Simulation summary

[PBE] H2P2ZrO6, neutral vacant H site (VH) in a sheet, 33-atom cell: net μ_spin per cell = 1 μB, largest local magnetic moment (spin contribution) = 0.266 μB
[PBE] Ti2AlN MAX phase, neutral vacant N site (VN), 32-atom cell, from the pure elements: defect formation energy = 4.52 eV
[r2SCAN] CsRbH2 (R-3m), neutral Rb vacancy, 28-atom cell, from the pure elements (remark: doubtful: it includes the strain energy of another functional's geometry): defect formation energy = 2.96 eV
[PBEsol] indium gallium aluminum phosphide (InGa4AlP6) (No. 146), Pb dopant on a Ga site (PbGa) (site 1 of 2), 1 in 8 (remark: doubtful): net μ_spin per cell = 0.248 μB, largest local magnetic moment (spin contribution) = 0.029 μB
[PBEsol] intermetallic MnCoNi2 (No. 47), (1 1 0) surface, 8.1 Å film (remark: not the ground state; doubtful): density of states within about 0.2 eV of the Fermi energy = 1.132 states/eV per atom, spin polarization around the Fermi energy = -35.52 %, largest local magnetic moment (spin contribution) = 3.420 μB
[PBE] RuNiSi4 (P4/mmm), (101) surface, 9.5 Å film: density of states within about 0.2 eV of the Fermi energy = 0.522 states/eV per atom
[PBEsol] barium palladium fluoride (BaPdF4) (No. 140), neutral H interstitial (H_{i}), 24-atom cell: net μ_spin per cell = 0.999 μB, largest local magnetic moment (spin contribution) = 0.829 μB
[PBE0@PBE] stishovite (SiO2) (P42/mnm), (100) surface, 4.2 Å film: calculated E_g = 7.27 eV [experiment: bulk SiO2 (P42/mnm): optical gap = 8.75 eV (single crystal, 290 K, optical absorption threshold)]
[PBEsol] FeCo2NiB2 (Cm), Al substituting for Fe, 1 in 6: density of states within about 0.4 eV of the Fermi energy = 0.972 states/eV per atom, spin polarization around the Fermi energy = -35.22 %, net μ_spin per cell = 16.72 μB, largest local magnetic moment (spin contribution) = 1.911 μB
[HSE06@PBE] gallium aluminum arsenide (GaAl2As3) (No. 119), (1 0 0) surface, 6.1 Å film: calculated lowest direct bandgap = 1.349 eV
[PBE] wurtzite CdTe (P63mc), (10-10) surface, 4.0 Å film: conduction band minimum below the vacuum level = 3.68 eV [experiment: CdTe (zinc blende, F-43m): electron affinity = 4.3 eV]
[PET-OMat-S (machine-learned potential)] 2H-WS2 (No. 194), vanadium dopant on a W site, under +4.5% of biaxial strain in the (0001) plane, 1 in 8 (remark: doubtful: it includes the strain energy of another functional's geometry): substitution energy = -0.34 eV